Computed values

gamma-InSe in R3m was studied in PET-OMat-S+D3(BJ) (machine-learned potential), where its average volume per atom equals 29 A^3/atom. tetragonal In₂SnS (indium tin sulfide) in I4̄2d, No. 122 (+1.5% biaxial strain in the (001) plane) was studied in PBEsol, where its average volume per atom equals 31 A^3/atom. Within r2SCAN, Al2B2AsP3 in Pm is found to have an average volume per atom of 16 A^3/atom. hexagonal magnesium nitride (Mg₃N₂) in P6₃/mmc, No. 194 (+2% biaxial strain in the (0001) plane) was studied in optB88-vdW, where its average volume per atom equals 13 A^3/atom. Within PBEsol, In3AlSb4 in R3m is found to have an average volume per atom of 33 A^3/atom. tetragonal Ag-Al compound Ag₅Al in P4/mmm, No. 123 (-1.5% uniaxial strain along [100]) was studied in r2SCAN, where its average volume per atom equals 17 A^3/atom. tetragonal AgHg₂GaSe₄ (silver mercury gallium selenide) in I4̄2m, No. 121 was studied in LDA, where its average volume per atom equals 26 A^3/atom. monoclinic Na₂Ga₂O₂SSe in Pm, No. 6 (+2% biaxial strain in the (001) plane) was studied in PBEsol, where its average volume per atom equals 20 A^3/atom. Within PBEsol, tetragonal Au-Cu-Zn compound AuCu₂Zn in P4/mmm, No. 123 is found to have an average volume per atom of 13 A^3/atom. Within PBEsol, cubic Mg₃GaO (magnesium gallium oxide) in Pm3̄m, No. 221 is found to have an average volume per atom of 15 A^3/atom. Ni2ZrGe2 in I4/mmm was studied in HSE06, where its average volume per atom equals 15 A^3/atom. trigonal Cu₃Zn₂Sb (copper zinc antimonide) in P3̄m1, No. 164 was studied in OFR2, where its average volume per atom equals 15 A^3/atom. orthorhombic Cu₂ZnHfS₂Te₂ in Fmm2, No. 42 (at 4 GPa) was studied in AM05, where its average volume per atom equals 22 A^3/atom. SrCuSF in P4/nmm was studied in r2SCAN, where its average volume per atom equals 17 A^3/atom. When it is measured, the volume is 16.94 Å³/atom (diffraction). trigonal CsLiGeF₆ in P312, No. 149 (+1.5% biaxial strain in the (0001) plane) was studied in SevenNet-l3i5 (machine-learned potential), where its average volume per atom equals 18 A^3/atom. Within PET-OMat-S (machine-learned potential), orthorhombic Ta-Nb-Mo compound TaNbMo₈ in Cmmm, No. 65 is found to have an average volume per atom of 16 A^3/atom.